Computed values

Calculations on AlB3N3P (Amm2) with r2SCAN meta-GGA (remark: doubtful) yield a R(589 nm) of 11.40 %, a refractive index at a wavelength of 589 nm of 1.930 and an extinction coefficient k at 589 nm of 0.358. Calculations on WCu8 (I4/mmm) with PET-OMat-S (machine-learned potential) yield a ΔEf of 0.20 eV/atom. Calculations on Na2Bi2O2SSe (Cmm2) (Cmm2 order) with M06-SX yield a calculated band gap of 2.11 eV. Calculations on CoPt5Zn4 (P4/mmm) (+1% biaxial strain in the (001) plane) with r2SCAN meta-GGA yield a lattice constant a of 2.847 Å, a c lattice constant of 17.40 Å, a mass per unit volume of 15.25 g/cm³, a nearest-neighbor distance averaged over all atoms of 2.657 Å, a min. Pt–1NN distance of 2.642 Å and a longest Pt–neighbour distance in the first coordination sphere of 2.847 Å. With r2SCAN meta-GGA, we obtain for CoNiV2P4 (P-3m1) a ΔEf of -0.67 eV/atom. With GGA-PBEsol, we obtain for K2FeO4 (Cmcm) a ΔEf of -1.45 eV/atom. Experimentally, K2FeO4 (Pnma) has a formation enthalpy of -1027 kJ/mol, or -1.521 eV/atom. Calculations on zircon-type ScVO4 (I4_1/amd) (+3% (001) biaxial strain) with GGA-PBEsol yield a calculated lowest direct bandgap of 2.680 eV. As measured, unstrained ScVO4 (I41/amd) has an optical gap of 3.49 eV (77 K, lowest band of the luminescence excitation spectrum). With HSE06 hybrid DFT, we obtain for Y4Ag3Hg (P4/mmm) a calculated band gap of 0.00 eV.